Calculated properties

Compound, Space group, System, Functional, Remark, Result, experimental value
Al2ZrO5, Cmcm, "+3% biaxial strain in the (001) plane, other dimensions held", HSE03, -, computed smallest direct gap 6.221 eV, -
TiAu, Pm-3m, on the lattice of TiPd, DFT-PBE, -, net magnetic moment 0.36 μB per atom, -
monoclinic CoSc3BC3, "Cm, no. 8", -, DFT-PBE, -, density of states within about 0.2 eV of the Fermi level 0.459 states/eV per atom, -
rhombohedral ScBiSe2Te, "R3m, no. 160", -, GW (G0W0@PBEsol), -, computed smallest direct gap 1.905 eV, -
cubic Co4Zr4Sb3P, "P-43m, no. 215", -, DFT-PBE, doubtful, mean electron effective mass 1.85 electron masses, -
tetragonal mercury gallium telluride (HgGa2Te4), "I-4, no. 82", -, DFT-PBE, -, shear modulus (Hill average) 15.27 GPa; Young's modulus (Hill average) 38.05 GPa; elastic constant C11 37.54 GPa; elastic constant C12 15.29 GPa; elastic constant C13 20.03 GPa, -
W4SeS7, Cm, -3.6% biaxial strain in the (100) plane, PBE0@PBE, -, computed band gap 2.10 eV, -
orthorhombic ZrTi3O8 (zirconium titanium oxide), "C222, no. 21", +1% uniaxial deformation along [001], GFN1-xTB (tight binding), -, "energy relative to the unstrained cell 0.532 meV/atom; uniaxial stress, positive in tension 1.575 GPa", -
titanium(III) nitride (TiN), -, cell parameters taken from ZrN, DFT-PBEsol, -, bulk modulus 88 GPa, "unstrained TiN (rock-salt, Fm-3m): bulk modulus = 318 GPa"
cubic Zn2HfZrO6 (zinc hafnium zirconium oxide), "Fm-3m, no. 225", -, SevenNet-l3i5 (machine-learned potential), -, formation energy -1.94 eV per atom, -
cubic BaTiO3, Pm-3m, started as Pm-3m, SevenNet-0 (machine-learned potential), -, volume 13.1 Å³ per atom, "volume = 13.14 Å³/atom (298 K, diffraction)"
orthorhombic W2MoSi6 (tungsten molybdenum silicide), "C222, no. 21", -1.5% uniaxial deformation along [001], r2SCAN+rVV10, -, "energy relative to the unstrained cell 3.708 meV/atom; uniaxial stress, positive in tension -6.059 GPa", -
vacancy-ordered double perovskite rubidium hexachlorohafnate, -, -, DFT-PBE, -, density 3.275 g/cm³; mean distance to the nearest neighbour 2.740 Å; lattice constant a 10.45 Å; mean distance from the Hf site to its 6 nearest neighbours 2.467 Å, -
cubic thorium dodecaboride (ThB12), "Fm-3m, no. 225", "biaxial ε∥ = -1.2%, (111) plane", DFT-r2SCAN, -, "density of states within about 0.4 eV of the Fermi level 0.121 states/eV per atom; energy relative to the unstrained cell 4.844 meV/atom; mean in-plane stress, positive in tension -7.835 GPa", -
monoclinic YGaScN3 (yttrium gallium scandium nitride), "Cm, no. 8", -, PET-OMAD-S (machine-learned potential), -, volume 14.1 Å³ per atom, -
cubic Co-Fe-Al compound Co2FeAl, "Fm-3m, no. 225", -, PW91, -, computed band gap 0.00 eV, -
Fe5Co2, Fmmm, -, EAM (force field), -, lowest optical phonon at the zone centre (negative if imaginary) 41.09 cm⁻¹, -
cubic BaCaHf2O6 (barium calcium hafnium oxide), "Fm-3m, no. 225", -, SevenNet-0 (machine-learned potential), -, lowest optical phonon at the zone centre (negative if imaginary) -163.4 cm⁻¹, -
orthorhombic VCuSSe, "Pmm2, no. 25", -, MACE-MPA-0 (machine-learned potential), -, volume 20.4 Å³ per atom, -
Ti3SiSe8, C2/m, -, GFN1-xTB (tight binding), -, volume 18.9 Å³ per atom, -
tetragonal Ba2PbHf3O9 (barium lead hafnium oxide), "P4/mmm, no. 123", -, MACE-MPA-0 (machine-learned potential), -, formation energy -3.25 eV per atom, -
trigonal CdHgZn2S4 (cadmium mercury zinc sulfide), "P3m1, no. 156", -, DFT-PBE, -, mean electron effective mass 0.10 electron masses, -
Ti8Si7Ge, Fmmm, -, PET-MAD-S 1.6 (machine-learned potential), -, volume 14.7 Å³ per atom, -
Au2HgInSn, P-6m2, -, DFT-PBE, -, computed band gap 0.00 eV, -
rhombohedral Sr2BN2Br, "R-3m, no. 166", "biaxial ε∥ = -2%, (0001) plane", revPBE+D3(BJ), -, volume 20.9 Å³ per atom, -
monoclinic HfGeSi4N8, "Pm, no. 6", "biaxial ε∥ = +1.2%, (001) plane", SevenNet-l3i5 (machine-learned potential), -, "energy relative to the unstrained cell 3.250 meV/atom; mean in-plane stress, positive in tension 3.605 GPa", -
monoclinic NaOH, P21/m, -, DFT-PBEsol, -, shear modulus (Hill average) 13.18 GPa; Young's modulus (Hill average) 34.07 GPa; Poisson's ratio (Hill average) 0.293; longitudinal speed of sound in a polycrystal 4.614 km/s; transverse speed of sound in a polycrystal 2.497 km/s, -
ZrTiGe2, Pmmn, -, PET-OMAD-S (machine-learned potential), -, volume 17.2 Å³ per atom, -
Ga8Se7S, Pm, -, r2SCAN+D4, doubtful: it includes the strain energy of another functional's geometry, formation energy -0.69 eV per atom, -
FeMnP2Se6, -, "nanosheet, cell parameters taken from MnFeP2S6", DFT-PBEsol, -, net magnetic moment 0.50 μB per atom, -
tetragonal Ga2TaNbO8 (gallium tantalum niobium oxide), "I-4m2, no. 119", -, MACE-MPA-0 (machine-learned potential), -, shear modulus (Hill average) 73.03 GPa; Young's modulus (Hill average) 197.0 GPa; elastic constant C11 411.5 GPa; elastic constant C12 99.48 GPa; elastic constant C13 129.0 GPa; elastic constant C33 421.3 GPa, -
NbTi3C4, R-3m, "+2% biaxial strain in the (0001) plane, other dimensions held", GFN1-xTB (tight binding), -, "energy relative to the unstrained cell 14.18 meV/atom; mean in-plane stress, positive in tension 11.27 GPa", -